[BEEF-vdW] CoAg8 in I4/mmm, #139: D(E) averaged from about 0.2 eV below to about 0.2 eV above EF = 0.399 states/eV per atom, spin polarisation near the Fermi level = -33.54 %, highest spin magnetic moment among all atomic sites = 1.866 μB
[DFT (r2SCAN)] Ba2TlNbO6 in R-3, #148: average volume per atom = 15 A^3/atom
[SevenNet-0 (machine-learned potential)] Ca5Au4Mg in P4/mmm, #123, +1.2% axial strain in the [001] direction: average volume per atom = 26 A^3/atom
[DFT (PBEsol)] Rb2VBr5 in I4mm, -2.4% uniaxial strain along [001]: total magnetic moment per atom = 0.2 μ_B/atom
[PBEsol+D3(BJ)] gray arsenic: D(E) averaged from about 0.2 eV below to about 0.2 eV above EF = 0.106 states/eV per atom
[hybrid DFT (HSE06)] BaTa4O6 in P4/mmm, #123 (remark: doubtful: it includes the strain energy of another functional's geometry): formation energy per atom = -2.6 eV/atom
[MACE-MPA-0 (machine-learned potential)] Ga2TaSbO8 in Cmmm, #65, at 6 GPa: average volume per atom = 11 A^3/atom
[DFT (r2SCAN)] FeTi2Si2 in C2/m, #12: D(E) averaged from about 0.2 eV below to about 0.2 eV above EF = 0.502 states/eV per atom
[DFT (PBEsol)] Ta2Al3 in Cmcm, #63, at 15 GPa: average volume per atom = 15 A^3/atom
[r2SCAN+rVV10] Ta2MnPd9 in I4/mmm, #139, -2.4% axial strain in the [100] direction (remark: not the ground state): D(E) averaged from about 0.4 eV below to about 0.4 eV above EF = 0.466 states/eV per atom, spin polarisation near the Fermi level = 6.85 %, highest spin magnetic moment among all atomic sites = 4.401 μB
[HSE06+D3(BJ)] C10H16N2O2 in P-1, #2, at 1.5 GPa: theoretical Eg = 4.1 eV
[DFT (LDA)] InAlTe2 in I-42d, #122: CBM effective mass = 0.31 mₑ
[PET-MAD-S 1.6 (machine-learned potential)] C40 TiSi2 in P6222, +1% biaxial strain in the (10-10) plane: strain energy per atom = 2.798 meV atom⁻¹, direction-averaged in-plane stress σip (positive for tension) = 3.193 GPa
[DFT (PBEsol)] Sc2Mn2Ga2C in C2/m, #12, at 20 GPa: average volume per atom = 13 A^3/atom
[DFT (PBEsol)] Ca2HgC3N6 in C2/m, #12: lowest zone-center optical phonon frequency (negative if imaginary) = -69.31 cm-1
[DFT (r2SCAN)] BeCd5Te6 in P3m1, #156, biaxially strained by -1.2% in the (11-20) plane: theoretical Eg = 1.4 eV
[SOGGA] Mg3Pd4Ga2 in P-3m1, #164: D(E) averaged from about 0.2 eV below to about 0.2 eV above EF = 0.367 states/eV per atom
[HSEsol] Cr2Ga2SeS5 in Cm, spins ferromagnetic: total magnetic moment per atom = 0.6 μ_B/atom
[PET-OMat-S (machine-learned potential)] Cd5Se2Te3 in Immm: average volume per atom = 27 A^3/atom
[hybrid DFT (HSE06)] Co8P8Te5Se3 in P1, #1: CBM effective mass = 1.08 mₑ
[DFT (PBEsol)] In2GaAl2BAs6 in P1, Cm order with 50% unlike pairs: average volume per atom = 23 A^3/atom
[vdW-DF-cx] lithium ozonide in Imm2, #44: average volume per atom = 9 A^3/atom; vs expt.: volume = 9.78 Å³/atom (diffraction)
[SevenNet-0 (machine-learned potential)] Tl3WO3F3 in R3, #146: lowest zone-center optical phonon frequency (negative if imaginary) = 25.87 cm-1
[MS2] AlAuB4 in P6/mmm, #191: D(E) averaged from about 0.2 eV below to about 0.2 eV above EF = 0.125 states/eV per atom
[rVV10] NaLiTa2S4 in P-3m1, #164: elastic stiffness c13 = 39.30 GPa, elastic stiffness c33 = 136.9 GPa, elastic stiffness c44 = 44.42 GPa, ν (Hill average) = 0.230, vL (polycrystal) = 4.984 km s⁻¹, isotropic aggregate VS = 2.952 km s⁻¹
[r2SCAN+SOC] MoRh6Ga in P4/mmm, -1.2% uniaxial strain along [100]: D(E) averaged from about 0.2 eV below to about 0.2 eV above EF = 0.610 states/eV per atom
[HSEsol] SrMnAs in P4/nmm, #129, at 4.5 GPa (remark: doubtful: it relaxed to a cell whose proportions differ from the given one's by over 8%): total magnetic moment per atom = 1.3 μ_B/atom
[SevenNet-0 (machine-learned potential)] La4Ni6Rh2SiGe7 in I-42m, #121: shear modulus (VRH average) = 32.52 GPa, Hill Young's modulus EH = 89.31 GPa, elastic stiffness c11 = 149.2 GPa, elastic stiffness c12 = 91.72 GPa, elastic stiffness c13 = 104.7 GPa, elastic stiffness c33 = 160.0 GPa
[DFT (r2SCAN)] Cd3Zn2Se3Te2 in Cm, #8, -0.75% axial strain in the [100] direction: average volume per atom = 29 A^3/atom
[DFT (r2SCAN)] BeZn3TeS3 in R3m, Cm order with 50% unlike pairs: optical transition energy (median) = 6.337 eV, relative energy E_rel (reference: R3m ordering) = 0.000 meV atom⁻¹
[DFT (r2SCAN)] VFe6Ir in P4/mmm, #123 (remark: doubtful): total magnetic moment per atom = 1.8 μ_B/atom
[hybrid DFT (HSE06)] SrAg3Al2 in P6/mmm, -3% uniaxial strain along [0001] (remark: doubtful): strain energy per atom = 6.424 meV atom⁻¹